Calculated properties

Task: estimate the r²SCAN+U result for monoclinic FeMo2O7 in No. 15.
Answer: net magnetic moment 0.0 μB/atom

Q: What does r²SCAN+U give for orthorhombic Ba2Ti5O9 in No. 25?
A: The net magnetic moment is 0.0 μB/atom.

Q: What does DFT-PBE give for tetragonal YAu2 in No. 139?
A: The volume is 21 Å³/atom.

Q: What does DFT-r2SCAN give for Na4Mg(SCN)6 in P-31c?
A: The density is 1.74 g/cm³, the energy above competing phases is 93 meV/atom and the cohesive energy is 4.68 eV/atom.

Task: estimate the DFT-r2SCAN result for hexagonal TcH in No. 194.
Answer: volume 8 Å³/atom

Task: estimate the r²SCAN+rVV10 result for monoclinic CaLaAgS3 in No. 12.
Answer: net magnetic moment 0.0 μB/atom

Task: estimate the r²SCAN+rVV10 result for GaOCl in Cmcm.
Answer: formation energy -1.8 eV/atom

Q: What does r²SCAN+rVV10 give for orthorhombic Eu2SiO4 (europium orthosilicate) in No. 20?
A: The largest atomic moment is 6.76 μB, the magnetisation is 1.64 T and the lead of parallel spins over the best other order is 9 meV per magnetic atom.
In experiments on Eu2SiO4 (P21/c), the ordered moment is 6.45 μB (for Eu, saturation magnetization per Eu ion). In experiments on Eu2SiO4 (orthorhombic, Pnma), the saturation moment per atom is 1.71 μB (powder, 0 K).

Q: What does r²SCAN+U give for tetragonal KSrCo2O4 in No. 82?
A: The net magnetic moment is 0.1 μB/atom.

Q: What does DFT-PBE give for vacancy-ordered double perovskite cesium zirconium chloride?
A: The net magnetic moment is 0.0 μB/atom.

Q: What does a test of r²SCAN's magnetic order (no splitting calculated) give for Y2Tc2O7 in Fd-3m?
A: The mean altermagnetic splitting in HSE06 is 0.000 eV.

Task: estimate the r²SCAN+U result for tetragonal Ra2HfWO6 in No. 139.
Answer: volume 15 Å³/atom

Task: estimate the DFT-HSE06 result for triclinic Sm3(BO3)S3 in No. 2 (remark: 4f levels left out).
Answer: computed least direct gap 2.38 eV

Task: estimate the DFT-PBE result for orthorhombic CdTeO3 (cadmium tellurite) in No. 62.
Answer: volume 15 Å³/atom

Q: What does DFT-r2SCAN give for orthorhombic K2CoH5 in No. 42?
A: The computed least direct gap is 0.56 eV.

Q: What does DFT-r2SCAN give for orthorhombic ZnTeO3 (zinc tellurite) in No. 62?
A: The computed least direct gap is 3.79 eV.

Task: estimate the r²SCAN+U result for rhombohedral Mn2Cr3MoO8 in No. 166 (remark: the magnetic order is undecided).
Answer: net magnetic moment 0.4 μB/atom

Task: estimate the r²SCAN+U result for Cs2CoO3 in Cmcm.
Answer: volume 19 Å³/atom

Q: What does r²SCAN+U give for monoclinic Fe2TiO4 (iron orthotitanate) in No. 12?
A: The spin polarisation of a current along its best direction is 0.0 %, the largest altermagnetic splitting is 0.00 eV, the mean altermagnetic splitting is 0.000 eV and the lead of the best altermagnetic order over the best other is -8.8 meV per magnetic atom.

Task: estimate the DFT-r2SCAN result for TiTaO4 in I-4m2.
Answer: density 6.49 g/cm³, cohesive energy 7.10 eV/atom and states at Fermi level 0.26 per eV per atom

Q: What does DFT-r2SCAN give for Mn2IrGe in I4/mmm?
A: The formation energy is -0.3 eV/atom.

Task: estimate the DFT-PBE result for rock-salt cesium fluoride.
Answer: density 4.40 g/cm³, energy above competing phases -1258 meV/atom and cohesive energy 3.57 eV/atom
In the lab, it shows a density of 4.64 g/cm³ (single crystal) and a cohesive energy of 711 kJ/mol (heats of formation).

Q: What does r²SCAN+rVV10 give for tetragonal TlPb2Br5 (thallium dilead pentabromide) in No. 140?
A: The shear modulus is 13 GPa and the Young's modulus is 33 GPa.

Q: What does DFT-r2SCAN give for tetragonal Cu2HgI4 (copper mercury iodide) in No. 121?
A: The electronic permittivity by r2SCAN is 6.55.